First-principles data

rVV10 predicts that GaSbTe₃ in P2₁/m, No. 11 has a bulk modulus B of 31 GPa.

GGA-PBEsol predicts that CdTi₂ in P6₃/mmc, No. 194 has a DOS near E_F (about ±0.2 eV) of 1.389 states/eV per atom, a spin polarization around the Fermi energy of -22.85 % and a highest spin moment of any atom of 0.736 Bohr magnetons.

r2SCAN+SOC predicts that C₂GeSi₇ in R3m, No. 160 (at 6 GPa) has a DOS near E_F (about ±0.2 eV) of 0.086 states/eV per atom.

MACE-MPA-0 (machine-learned potential) predicts that Ge₂HfSi₄Ta₂ in C222, No. 21 (remark: without LO-TO splitting) has a top zone-centre optical mode of 355 1/cm.

GGA-PBEsol predicts that CsH₄K₃ in I4/mmm, No. 139 (+0.8% biaxial strain in the (001) plane) has a strain energy E_s of 0.305 meV atom⁻¹ and an avg. in-plane stress (+ = tension) of 0.243 GPa.

PET-OMAD-S (machine-learned potential) predicts that CsRb2KH4 in P4/mmm has a V/N of 26 Å³/atom.

MACE-MPA-0 (machine-learned potential) gives Rh₉TiV₂ in P-3m1, No. 164 an enthalpy of formation of -0.5 eV atom⁻¹.

mBEEF gives PdTa in P4/nmm, No. 129 a V/N of 16 Å³/atom.

HSE predicts that MnPdSi₂Sr in F222, No. 22 has a DOS near E_F (about ±0.4 eV) of 0.341 states/eV per atom, a spin polarization around the Fermi energy of 14.28 % and a highest spin moment of any atom of 4.181 Bohr magnetons.

r2SCAN+SOC gives Ga₂InN₆Sc₂Y in Cm, No. 8 a V/N of 12 Å³/atom.

MACE-MPA-0 (machine-learned potential) gives CaCd₂MgO₄ in Cmmm, No. 65 an enthalpy of formation of -2.0 eV atom⁻¹.

LDA gives RbHCl2 in I4/mcm (remark: doubtful) a directionally averaged hole effective mass (harmonic mean) of 1.502 m₀.

vdW-DF3-opt2 gives K₂LaO₄Y in P2/m, No. 10 (+1.12% shear strain between [010] and [001]) a strain energy E_s of 0.234 meV atom⁻¹ and a shear stress τ of 0.388 GPa.

HSE06+D3 predicts that FGaS in R3m, No. 160 (at 4 GPa) has a unit cell dimension a of 3.585 Å, a unit-cell parameter c of 14.23 Å, a density of 3.798 g cm⁻³, a ⟨d_NN⟩ of 1.926 Å, a minimum distance from Ga to its nearest neighbors of 1.759 Å and a maximum first-shell bond length around gallium of 1.759 Å.

vdW-DF2 predicts that Al₃CoPd₂ in P-3m1, No. 164 has a DOS near E_F (about ±0.4 eV) of 0.585 states/eV per atom and an excess enthalpy over a mechanical mixture of Pm-3m PdAl and Pm-3m CoAl of 72.14 meV atom⁻¹.

r2SCAN+rVV10 predicts that BRu₃V in Pm-3m, No. 221 has an enthalpy of formation of 0.0 eV atom⁻¹.

r²SCAN gives RuTa₂ in I4/mmm, No. 139 a DOS near E_F (about ±0.2 eV) of 0.874 states/eV per atom, a mean Fermi velocity ⟨v_F⟩ of 3.861 10⁵ m/s, a G_H of 83.42 GPa, an aggregate Young's modulus Y (VRH) of 225.3 GPa, an elastic stiffness coefficient c11 of 333.1 GPa and an elastic stiffness coefficient c12 of 255.4 GPa.

HSE12 predicts that Al₂Fe₂InMn in I4/mmm, No. 139 (remark: doubtful: the cell isn't fully relaxed) has a theoretical energy band gap of 0.0 eV.

PET-OMat-S (machine-learned potential) gives NiAl2 in Fm-3m a V/N of 15 Å³/atom.

PBEsol+DMFT gives B19 VPt in Pmma a maximum dynamically screened moment of a d shell in the paramagnetic state of 0.471 Bohr magnetons, a highest instantaneous on-site magnetic moment of the d electrons of 1.967 Bohr magnetons and a mass enhancement m*/m of 1.479.

GGA-PBEsol predicts that MgCd2Te3 in Cmc21 (-1.5% uniaxial strain along [001]) has a wavenumber of the lowest-lying optical phonon at the Brillouin zone centre (negative if imaginary) of 27.82 1/cm.

GGA-PBEsol gives AlInN₄Sc₂ in Pm, No. 6 a static dielectric constant of 13.

HSE gives MoV₂ in Fd-3m, No. 227 a DOS near E_F (about ±0.2 eV) of 0.379 states/eV per atom.

WC predicts that BLiSe₂ in I-42d, No. 122 has a theoretical energy band gap of 1.9 eV.

r²SCAN predicts that NbNi in P4/mmm, No. 123 (remark: without LO-TO splitting) has a top zone-centre optical mode of 239 1/cm.

N12-SX predicts that Ge₄HfNi₄Ti₂Zr in Pm, No. 6 (+1.12% shear strain between [010] and [001]) has a theoretical smallest valence-to-conduction band gap at the same k-point of 0.790 eV.

r²SCAN gives Cs₂K₂P₂Zn in R-3m, No. 166 a directionally averaged hole effective mass (harmonic mean) of 1.896 m₀.

r2SCAN+D3(BJ) gives silicon(IV) oxide in Ima2, No. 46 a V/N of 18 Å³/atom. In experiments on SiO2 (P3121), the volume is 12.58 Å³/atom (diffraction).

HSE predicts that BaBrSe in Immm, No. 71 (-4.5% uniaxial strain along [010], other dimensions held) has a theoretical smallest valence-to-conduction band gap at the same k-point of 2.714 eV.

r²SCAN predicts that HfMgPd₂ in P6₃/mmc, No. 194 has a V/N of 18 Å³/atom.

GGA-PBEsol gives CoSe₂Ti₆ in P-62m, No. 189 an elastic stiffness coefficient c33 of 240.4 GPa, an elastic stiffness coefficient c44 of 91.43 GPa, a Poisson's ratio (Hill) of 0.268, a v_L (polycrystal) of 6.476 km/s, a transverse acoustic velocity v_T in polycrystalline form of 3.646 km/s and a Debye temperature Θ_D from the average sound velocity of 489.6 K.

mBEEF predicts that BrCl₅CsGeTl in Imm2, No. 44 has a theoretical smallest valence-to-conduction band gap at the same k-point of 2.308 eV.